According to DFT (LDA), SnIrFeMn (space group Pmmm, orthorhombic) (remark: doubtful) has an atomic volume of 13.8 A^3/atom.
Experiment gives PtK2S2 (Immm) a volume of 23.82 Å³/atom (diffraction). At the vdW-DF3-opt1 level, PtK2S2 (space group Cmc2_1, orthorhombic) shows an atomic volume of 24.0 A^3/atom.
According to DFT (LDA), InZr2N (space group R3m, rhombohedral) has an atomic volume of 16.7 A^3/atom.
At the DFT (PBEsol) level, ZnHfN2 (space group I-42d) shows an atomic volume of 13.3 A^3/atom.